Q: What does DFT-LDA give for CsCdBi (P4/nmm) (+5.4% shear strain between [100] and [001])?
A: The N(E) within ~0.2 eV of EF is 0.113 states/eV per atom, the elastic strain energy is 1.537 meV/atom and the shearing stress is 0.274 GPa.

Q: What does PBEsol+SOC give for Na2Fe2OSe2 (I4/mmm)?
A: The N(E) within ~0.2 eV of EF is 0.555 states/eV per atom, the maximum atom-resolved spin moment is 3.393 μ_B and the largest absolute orbital contribution to an atom's magnetic moment is 0.065 μ_B.
When Na2Fe2OSe2 (I4/mmm) is measured, the ordered moment is 3 μB (powder, for Fe, 57Fe Mössbauer hyperfine field extrapolated to 0 K).

Task: estimate the MS-B86bl result for NiV4 (No. 12) ((001) in-plane biaxial strain of +3%).
Answer: N(E) within ~0.2 eV of EF 1.014 states/eV per atom

Task: estimate the DFT (PBEsol) result for AlCo2Ti2 (No. 71).
Answer: N(E) within ~0.2 eV of EF 0.688 states/eV per atom, GH 60.12 GPa, aggregate Young's modulus Y (VRH) 161.3 GPa, ν (Hill average) 0.342, polycrystalline P-wave velocity 6.474 km s⁻¹ and polycrystalline transverse sound velocity 3.175 km s⁻¹